Computed values

Within HSE06, LiMgGaF₆ (P4₂nm, #102) is found to have a theoretical minimum vertical gap between the valence and conduction bands of 8.82 eV. Mn₃CoB₄ (Pm, #6) was studied in r²SCAN, where its largest atom-resolved magnetic moment equals 2.28 Bohr magnetons, its μ_0M equals 1.20 T, its absolute value of the spin polarization at E_F equals 31 % and its energetic preference for ferromagnetism over the lowest-lying alternative ordering equals 52 meV per magnetic atom. Within HISS, wurtz-stannite AgCd₂GaS₄ is found to have a theoretical HISS band gap of 2.72 eV and a theoretical HISS minimum direct gap minus fundamental gap of 0.00 eV. Measurements on AgCd2GaS4 (Pmn21) find a band gap of 2.28 eV (single crystal, 297 K, optical absorption edge). RuRh₄ (R3̄m, #166) was studied in r²SCAN, where its volume equals 13.7 Å³ per atom. Within r²SCAN, Cd₂Mn₃O₈ (C2/m, #12) is found to have a shear modulus of 57 GPa and an elastic modulus (E) of 153 GPa. Within r2SCAN+rVV10, Ca2SnS4 (Pnma) is found to have a crystallographic density D_x of 2.94 g/cm3, a decomposition energy ΔE_d (compound minus competing phases) of 22 meV atom⁻¹ and a cohesive energy E_c of 4.51 eV/atom. When it is measured, the density is 2.9256 g/cm³ (orthorhombic, calculated from X-ray cell). Na₂HfCl₆ (R3̄, #148) was studied in evGW0, where its theoretical VBM–CBM gap equals 7.73 eV. CuHg₂AlTe₄ (I4̄, #82) was studied in r2SCAN+rVV10, where its crystallographic density D_x equals 6.81 g/cm3, its decomposition energy ΔE_d (compound minus competing phases) equals -5 meV atom⁻¹ and its cohesive energy E_c equals 2.71 eV/atom. Within G₀W₀@r2SCAN (with r2SCAN's spin-orbit coupling added), GeSeS (P2₁/c, #14) is found to have a theoretical minimum direct band gap (G0W0+SOC) of 3.44 eV and a theoretical offset of the smallest direct gap above the band gap in G0W0 with SOC of 0.35 eV. Li5Bi (P-3m1) was studied in r²SCAN, where its crystallographic density D_x equals 3.59 g/cm3, its decomposition energy ΔE_d (compound minus competing phases) equals 20 meV atom⁻¹, its cohesive energy E_c equals 2.10 eV/atom and its total DOS at the Fermi energy equals 0.12 per eV per atom. CaLaBi (I4/mmm, #139) was studied in r²SCAN, where its net magnetic moment μ equals 0.00 μB/atom. Within r²SCAN, a (211) slab of MgZrAl₂ (P4/mmm, #123) is found to have an E_surf of 1.60 J/m². Ca2BiMnO6 (Cmc21) was studied in r²SCAN, where its net magnetic moment μ equals 0.20 μB/atom. Within r²SCAN, Ti₃NbC (C2/m, #12) is found to have a shear modulus of 60 GPa and an elastic modulus (E) of 160 GPa. Within r²SCAN, AuCd₅ (P6̄2m, #189) (spin polarisation off) is found to have a crystallographic density D_x of 10.43 g/cm3, a cohesive energy E_c of 1.55 eV/atom and a total DOS at the Fermi energy of 0.198 per eV per atom. Th₂PdSi₃ (Fmmm, #69) was studied in r2SCAN+rVV10, where its bulk modulus equals 132 GPa. Within r²SCAN, B2 PdBe (Pm-3m) is found to have a volume of 11.1 Å³ per atom. Experiment gives it a volume of 11.13 Å³/atom (diffraction). A (001) slab of BaGa₂O₄ (P2₁, #4) was studied in the study of adsorption in HSE06+D4 (starting from r2SCAN's structures), where its F adsorption energy (HSE06+D4) equals 0.001 eV. WAl₁₅Sb₁₂As₄ (R3m, #160) was studied in HSE06, where its theoretical VBM–CBM gap equals 0.95 eV. V(O)⁰ in InMoO₄ (Cmmm, #65) was studied in r2SCAN with the RPA's correction, where its RPA-corrected E_f(V_O) equals 4.52 eV. Nᵢ in Hf₃Zr₆O (Cmc2₁, #36) was studied in r²SCAN, where its binding energy (BE) of one additional N atom equals 4.20 eV, its partial atomic volume of a single added N atom equals 3.6 Å³ and its ΔM_tot of the cell on adding one N atom equals 0.00 Bohr magnetons. Within r2SCANh, ordered CdSiAs₀.₅P₁.₅ (C2, #5) is found to have a volume of 21.8 Å³ per atom. Within r²SCAN, Sᵢ in MgZr₄N₅ (I4/m, #87) (remark: with one N atom pushed out of its site, with the framework broken) is found to have a binding energy (BE) of one additional S atom of -4.54 eV. TbSeBr (Pmmn, #59) was studied in r2SCAN+rVV10 (remark: 4f levels left out), where its theoretical VBM–CBM gap equals 2.68 eV. Within r²SCAN, ErNbO₄ (C2/c, #15) (remark: 4f levels left out) is found to have a theoretical minimum vertical gap between the valence and conduction bands of 4.31 eV. ZnAl2S4 (Fd-3m) was studied in r²SCAN, where its shear modulus equals 51 GPa and its elastic modulus (E) equals 129 GPa. Within r²SCAN, Mo₂RuB₂ (P4/mbm, #127) is found to have a shear modulus of 153 GPa and an elastic modulus (E) of 394 GPa. Within r2SCAN+rVV10, against HSE06's band edges, Seᵢ in W₂NCl₉ (P2₁/c, #14) is found to have a min(E_T − E_V, E_C − E_T) for the deepest defect level of 1.00 eV. Ba₄Nb₂WO₁₂ (R3̄m, #166) was studied in HSE06, where its theoretical minimum vertical gap between the valence and conduction bands equals 4.09 eV. Within r²SCAN, an isolated Ca solute atom in ordered Ta₀.₅Nb₀.₅C (R3̄m, #166) is found to have an enthalpy of dissolution per Ca atom of 0.40 eV, an enthalpy of solution of Ca at saturation of 0.99 eV and a relaxation volume of the Ca solute of 5.0 Å³. Ba2SrTeO6 (C2/m) was studied in HSE06, where its volume equals 15.8 Å³ per atom. NiIn₃ (P4₂/mnm, #136) was studied in r2SCAN+rVV10, where its volume equals 20.7 Å³ per atom.